DFT results

At the r2SCAN level, Y2HfO5 (#63) shows a r2SCAN phonon thermal conductivity in the a direction at 300 K from Boltzmann transport theory of 11.31 W/(m·K), a κ_lat,b (300 K, BTE, r2SCAN) of 7.32 W/(m·K), a lattice thermal conductivity along the c axis at 300 K (BTE, r2SCAN) of 11.71 W/(m·K), a Λ50 at 300 K (phonon BTE, r2SCAN) of 54.4 nm, a lattice contribution to the thermal conductivity at 300 K (directional average, single isotope per element, r2SCAN + BTE) of 10.13 W/(m·K) and a relative weight of four-phonon processes in the scattering of heat-conducting phonons at 300 K (r2SCAN Boltzmann transport) of 5.7 %. At the r2SCAN level, Be3SiAs2Se2 (#115) shows a r2SCAN phonon thermal conductivity in the a direction at 300 K from Boltzmann transport theory of 90.18 W/(m·K), a κ_lat,b (300 K, BTE, r2SCAN) of 90.18 W/(m·K), a lattice thermal conductivity along the c axis at 300 K (BTE, r2SCAN) of 47.55 W/(m·K), a Λ50 at 300 K (phonon BTE, r2SCAN) of 153.7 nm, a lattice contribution to the thermal conductivity at 300 K (directional average, single isotope per element, r2SCAN + BTE) of 107.60 W/(m·K) and a relative weight of four-phonon processes in the scattering of heat-conducting phonons at 300 K (r2SCAN Boltzmann transport) of 8.2 %. According to r2SCAN, Ra2ZrSi2O8 (#12) has a r2SCAN phonon thermal conductivity in the a direction at 300 K from Boltzmann transport theory of 2.19 W/(m·K), a κ_lat,b (300 K, BTE, r2SCAN) of 3.44 W/(m·K), a lattice thermal conductivity along the c axis at 300 K (BTE, r2SCAN) of 1.88 W/(m·K), a Λ50 at 300 K (phonon BTE, r2SCAN) of 44.6 nm, a lattice contribution to the thermal conductivity at 300 K (directional average, single isotope per element, r2SCAN + BTE) of 2.51 W/(m·K) and a relative weight of four-phonon processes in the scattering of heat-conducting phonons at 300 K (r2SCAN Boltzmann transport) of 12.4 %. At the r2SCAN level, Mg3V2O8 (Cmce) shows a r2SCAN phonon thermal conductivity in the a direction at 300 K from Boltzmann transport theory of 9.27 W/(m·K), a κ_lat,b (300 K, BTE, r2SCAN) of 8.65 W/(m·K), a lattice thermal conductivity along the c axis at 300 K (BTE, r2SCAN) of 10.59 W/(m·K), a Λ50 at 300 K (phonon BTE, r2SCAN) of 50.9 nm, a lattice contribution to the thermal conductivity at 300 K (directional average, single isotope per element, r2SCAN + BTE) of 9.55 W/(m·K) and a relative weight of four-phonon processes in the scattering of heat-conducting phonons at 300 K (r2SCAN Boltzmann transport) of 3.4 %. According to r2SCAN, hexagonal WSi2 (P6222) has a r2SCAN phonon thermal conductivity in the a direction at 300 K from Boltzmann transport theory of 12.61 W/(m·K), a κ_lat,b (300 K, BTE, r2SCAN) of 12.61 W/(m·K), a lattice thermal conductivity along the c axis at 300 K (BTE, r2SCAN) of 17.89 W/(m·K), a Λ50 at 300 K (phonon BTE, r2SCAN) of 72.6 nm, a lattice contribution to the thermal conductivity at 300 K (directional average, single isotope per element, r2SCAN + BTE) of 14.61 W/(m·K) and a relative weight of four-phonon processes in the scattering of heat-conducting phonons at 300 K (r2SCAN Boltzmann transport) of 1.8 %. Experimentally, WSi2 (I4/mmm) has a thermal conductivity of 47.7 W/(m K) (293 K) and a thermal conductivity of 46 W/(m K) (298 K). According to r2SCAN, Ba4Y3AgAl4O15 (Cmc21) has a r2SCAN phonon thermal conductivity in the a direction at 300 K from Boltzmann transport theory of 1.01 W/(m·K), a κ_lat,b (300 K, BTE, r2SCAN) of 1.23 W/(m·K), a lattice thermal conductivity along the c axis at 300 K (BTE, r2SCAN) of 1.17 W/(m·K), a Λ50 at 300 K (phonon BTE, r2SCAN) of 8.7 nm, a lattice contribution to the thermal conductivity at 300 K (directional average, single isotope per element, r2SCAN + BTE) of 1.14 W/(m·K) and a relative weight of four-phonon processes in the scattering of heat-conducting phonons at 300 K (r2SCAN Boltzmann transport) of 20.6 %. At the r2SCAN level, Y2Sc2Te3Se2S2 (#10) shows a r2SCAN phonon thermal conductivity in the a direction at 300 K from Boltzmann transport theory of 3.21 W/(m·K), a κ_lat,b (300 K, BTE, r2SCAN) of 3.68 W/(m·K), a lattice thermal conductivity along the c axis at 300 K (BTE, r2SCAN) of 1.10 W/(m·K), a Λ50 at 300 K (phonon BTE, r2SCAN) of 14.4 nm, a lattice contribution to the thermal conductivity at 300 K (directional average, single isotope per element, r2SCAN + BTE) of 2.67 W/(m·K) and a relative weight of four-phonon processes in the scattering of heat-conducting phonons at 300 K (r2SCAN Boltzmann transport) of 15.1 %. At the r2SCAN level, SnWO4 (Pnna) shows a r2SCAN phonon thermal conductivity in the a direction at 300 K from Boltzmann transport theory of 1.80 W/(m·K), a κ_lat,b (300 K, BTE, r2SCAN) of 1.69 W/(m·K), a lattice thermal conductivity along the c axis at 300 K (BTE, r2SCAN) of 1.52 W/(m·K), a Λ50 at 300 K (phonon BTE, r2SCAN) of 1.6 nm, a lattice contribution to the thermal conductivity at 300 K (directional average, single isotope per element, r2SCAN + BTE) of 1.68 W/(m·K) and a relative weight of four-phonon processes in the scattering of heat-conducting phonons at 300 K (r2SCAN Boltzmann transport) of 20.8 %. At the r2SCAN+rVV10 level, Cs2RbBiTe3 (#62) shows a r2SCAN phonon thermal conductivity in the a direction at 300 K from Boltzmann transport theory of 0.28 W/(m·K), a κ_lat,b (300 K, BTE, r2SCAN) of 0.26 W/(m·K), a lattice thermal conductivity along the c axis at 300 K (BTE, r2SCAN) of 0.18 W/(m·K), a Λ50 at 300 K (phonon BTE, r2SCAN) of 6.2 nm, a lattice contribution to the thermal conductivity at 300 K (directional average, single isotope per element, r2SCAN + BTE) of 0.24 W/(m·K) and a relative weight of four-phonon processes in the scattering of heat-conducting phonons at 300 K (r2SCAN Boltzmann transport) of 13.0 %. According to r2SCAN, y-Y2Si2O7 has a r2SCAN phonon thermal conductivity in the a direction at 300 K from Boltzmann transport theory of 7.11 W/(m·K), a κ_lat,b (300 K, BTE, r2SCAN) of 8.05 W/(m·K), a lattice thermal conductivity along the c axis at 300 K (BTE, r2SCAN) of 7.22 W/(m·K), a Λ50 at 300 K (phonon BTE, r2SCAN) of 53.9 nm, a lattice contribution to the thermal conductivity at 300 K (directional average, single isotope per element, r2SCAN + BTE) of 7.45 W/(m·K) and a relative weight of four-phonon processes in the scattering of heat-conducting phonons at 300 K (r2SCAN Boltzmann transport) of 3.5 %. As measured, Y2Si2O7 (C2/m) has a thermal conductivity of 6.5 W/(m K) (polycrystal, 295 K, TDTR on single grains). At the r2SCAN+rVV10 level, Tl2BaSnTe4 (#122) (remark: without scattering by electrons; metallic, and in good metals electrons carry most of the heat; the lattice part leaves out scattering by electrons, so may be too high) shows a r2SCAN phonon thermal conductivity in the a direction at 300 K from Boltzmann transport theory of 0.35 W/(m·K), a κ_lat,b (300 K, BTE, r2SCAN) of 0.35 W/(m·K), a lattice thermal conductivity along the c axis at 300 K (BTE, r2SCAN) of 0.47 W/(m·K), a lattice contribution to the thermal conductivity at 300 K (directional average, single isotope per element, r2SCAN + BTE) of 0.39 W/(m·K) and a lattice thermal conductivity along the most conductive direction at 300 K (BTE, r2SCAN) of 0.47 W/(m·K). At the r2SCAN+rVV10 level, Ba9Cd4Sb8Te (#44) shows a r2SCAN phonon thermal conductivity in the a direction at 300 K from Boltzmann transport theory of 1.23 W/(m·K), a κ_lat,b (300 K, BTE, r2SCAN) of 0.62 W/(m·K), a lattice thermal conductivity along the c axis at 300 K (BTE, r2SCAN) of 0.81 W/(m·K), a Λ50 at 300 K (phonon BTE, r2SCAN) of 16.9 nm, a lattice contribution to the thermal conductivity at 300 K (directional average, single isotope per element, r2SCAN + BTE) of 0.89 W/(m·K) and a relative weight of four-phonon processes in the scattering of heat-conducting phonons at 300 K (r2SCAN Boltzmann transport) of 7.8 %.